Formula & Space group & System & Functional & Remark & Result & expt. \\
\hline
monoclinic Cd7HgS7Se & Cm & Ga_Cd center (site 4 of 5), 1/14 substitution & hybrid DFT (HSE06) & - & computed largest gap near EF 1.467 eV; computed energy gap between occupied and unoccupied states 0.000 eV & - \\
orthorhombic K2O2Zn & Ibam & - & hybrid DFT (HSE06) & - & computed largest gap near EF 3.621 eV; computed energy gap between occupied and unoccupied states 3.621 eV & - \\
tetragonal Ba2O5Sc2 & P4/mmm & Sr_Sc center, 1/8 substitution & DSH & - & computed largest gap near EF 2.464 eV; computed energy gap between occupied and unoccupied states 1.383 eV; total spin magnetic moment of the cell 1 μ_B; highest spin magnetic moment among all atomic sites 0.262 μ_B & - \\
InAl2N2P & Cm & neutral P vacancy (next to 4 Al), 36-atom cell & HISS & - & computed largest gap near EF 0.860 eV; computed energy gap between occupied and unoccupied states 0.659 eV; total spin magnetic moment of the cell 1 μ_B; highest spin magnetic moment among all atomic sites 0.113 μ_B & - \\
monoclinic BrCuH6N2 & C2/c & As_N center, 1/12 substitution & HSE06+D3(BJ) & - & computed largest gap near EF 3.571 eV; computed energy gap between occupied and unoccupied states 3.571 eV & - \\
In2Ga2P3As & Fmm2 & neutral As interstitial, 32-atom cell & PBE0 & - & computed largest gap near EF 0.937 eV; computed energy gap between occupied and unoccupied states 0.937 eV; total spin magnetic moment of the cell 1 μ_B; highest spin magnetic moment among all atomic sites 0.188 μ_B & - \\
orthorhombic AlAsInSb & Pmn21 & V_In^{0} center, 32-atom supercell & hybrid DFT (HSE06) & doubtful: the run may have ended in a false, metastable or unconverged electronic or spin state & computed largest gap near EF 0.758 eV; total spin magnetic moment of the cell 0.499 μ_B; highest spin magnetic moment among all atomic sites 0.362 μ_B & - \\
orthorhombic Fr2MgS2 & Ibam & - & DD-r2SCANH & - & computed largest gap near EF 4.274 eV; computed energy gap between occupied and unoccupied states 4.274 eV & - \\
orthorhombic silicon monotelluride (SiTe) & Cmc21 & S_Te center, doped with 12.5% sulfur & HSE12 & - & computed largest gap near EF 1.281 eV; computed energy gap between occupied and unoccupied states 1.281 eV & undoped SiTe (amorphous): optical gap = 1.24 eV (mobility edge to mobility edge transition, pump-probe reflectivity) \\
NpO5Se & - & N_O center (site 3 of 3) in a sheet, doped with 10% nitrogen & hybrid DFT (HSE06) & doubtful & computed largest gap near EF 3.017 eV & - \\
stillwellite-type BLaO5Si & P31 & Cu_i^{0} center, 24-atom supercell & DFT (r2SCAN) & - & computed largest gap near EF 1.612 eV; computed energy gap between occupied and unoccupied states 0.729 eV & - \\
In2S3 & Pbam & P substituting for S (site 2 of 3), 1 in 24 & evGW0@r2SCAN & - & computed largest gap near EF 1.243 eV; computed energy gap between occupied and unoccupied states 1.243 eV & undoped In2S3 (beta, tetragonal, I41/amd): band gap = 2.0 eV (single crystal, optical absorption) \\
monoclinic Pb5SnTe6 & P2/m & - & vdW-DF-C09 & - & computed largest gap near EF 0.563 eV; computed energy gap between occupied and unoccupied states 0.563 eV & - \\
Rb2BaSn2Se4 & C2/m & - & hybrid DFT (HSE06) & - & computed largest gap near EF 1.177 eV; computed energy gap between occupied and unoccupied states 1.177 eV & - \\
LaInO3 & P21/m & - & HISS & - & computed largest gap near EF 4.548 eV; computed energy gap between occupied and unoccupied states 4.548 eV & - \\
monoclinic GaInSTe & Pm & Ga_In^{0} center (next to 1 In and 3 S), 32-atom supercell & DD-RSH-CAM & - & computed largest gap near EF 1.399 eV; computed energy gap between occupied and unoccupied states 1.399 eV & - \\
orthorhombic Cd2PbTe3 & Pmn21 & Sn_Pb center, 1/4 substitution & hybrid DFT (HSE06) & - & computed largest gap near EF 1.762 eV; computed energy gap between occupied and unoccupied states 1.762 eV & - \\
In5GaAl2As8 & Pm & neutral In interstitial, 32-atom cell & r2SCAN+D3(BJ)-ATM & - & computed largest gap near EF 0.678 eV; computed energy gap between occupied and unoccupied states 0.000 eV & - \\
rhombohedral SSeSn & R3m & - & DSH & - & computed largest gap near EF 1.663 eV; computed energy gap between occupied and unoccupied states 1.663 eV & SSeSn (alloy, P-3m1): band gap = 1.59 eV (nanostructure, diffuse reflectance) \\
hexagonal gallium monosulfide & - & In_S center, 1/16 substitution & r2SCAN+D3(BJ) & - & computed largest gap near EF 0.412 eV; computed energy gap between occupied and unoccupied states 0.000 eV & undoped GaS (2H beta layered hexagonal, P63/mmc): band gap = 2.58 eV (300 K, optical absorption) \\
orthorhombic PbSe3 & Pnma & Sb_Se center (2-fold site), 1/24 substitution & hybrid DFT (HSE06) & - & computed largest gap near EF 0.298 eV; computed energy gap between occupied and unoccupied states 0.298 eV; total spin magnetic moment of the cell 1 μ_B; highest spin magnetic moment among all atomic sites 0.271 μ_B & - \\
Bi$_{2}$Ge$_{3}$O$_{9}$ & P6$_{3}$/m & substitutional Ir impurity at the Bi site, 1/4 substitution & hybrid DFT (HSE06) & - & computed largest gap near EF 3.221 eV; computed energy gap between occupied and unoccupied states 3.221 eV & - \\
tetragonal CaSrTe4 & P4/nbm & V_Ca^{0} center, 24-atom supercell & hybrid DFT (HSE06) & - & computed largest gap near EF 0.682 eV; computed energy gap between occupied and unoccupied states 0.000 eV & - \\
hexagonal CsI3V & P63/mmc & - & MGGAC & not the ground state & computed largest gap near EF 2.314 eV; computed energy gap between occupied and unoccupied states 2.314 eV & - \\
LiNbO3-type magnesium titanium trioxide & - & Sc_Ti center, 1/8 substitution & DD-r2SCANH & - & computed largest gap near EF 4.911 eV; computed energy gap between occupied and unoccupied states 0.000 eV; total spin magnetic moment of the cell 1 μ_B; highest spin magnetic moment among all atomic sites 0.183 μ_B & undoped MgTiO3 (geikielite, R-3): band gap = 3.7 eV \\
monoclinic As2InK2Na & C2/c & In_K^{0} center, 24-atom supercell & DFT (r2SCAN) & - & computed largest gap near EF 1.162 eV; computed energy gap between occupied and unoccupied states 1.162 eV & - \\
monoclinic AlCu2InO4 & C2/m & V_In^{0} center, 32-atom supercell & DFT (PBEsol) & - & computed largest gap near EF 1.416 eV; computed energy gap between occupied and unoccupied states 0.000 eV & - \\
hexagonal perovskite Ba5O15Ta4 & - & - & hybrid DFT (HSE06) & - & computed largest gap near EF 4.564 eV; computed energy gap between occupied and unoccupied states 4.564 eV & band gap = 3.98 eV (powder, UV-vis diffuse reflectance) \\
alpha-phosphorus(V) nitride & C2/c & Si_N center (site 3 of 3), 1/30 substitution & hybrid DFT (HSE06) & - & computed largest gap near EF 2.328 eV; computed energy gap between occupied and unoccupied states 2.018 eV; total spin magnetic moment of the cell 1 μ_B; highest spin magnetic moment among all atomic sites 0.275 μ_B & P3N5 (amorphous): optical gap = 5.1 eV (film, approximate value) \\
Rb2LiVS4 & Fddd & Ti substituting for V, 1 in 4 & hybrid DFT (HSE06) & doubtful: the k-mesh, or the interpolation on it, may be too coarse & computed largest gap near EF 2.517 eV; total spin magnetic moment of the cell 0.000 μ_B; highest spin magnetic moment among all atomic sites 0.006 μ_B & - \\
monoclinic La2MoO6 & P21/c & He_i^{0} center, 36-atom supercell & hybrid DFT (HSE06) & - & computed largest gap near EF 3.942 eV; computed energy gap between occupied and unoccupied states 3.942 eV & undoped La2MoO6 (I-42m): band gap = 3.65 eV (powder, absorption edge from reflection spectrum) \\
monoclinic Ba4Br4Ge & C2/m & V_Ba^{0} center (next to 4 Br and 2 Ge), 27-atom supercell & DFT (PBEsol) & - & computed largest gap near EF 0.511 eV; computed energy gap between occupied and unoccupied states 0.233 eV & - \\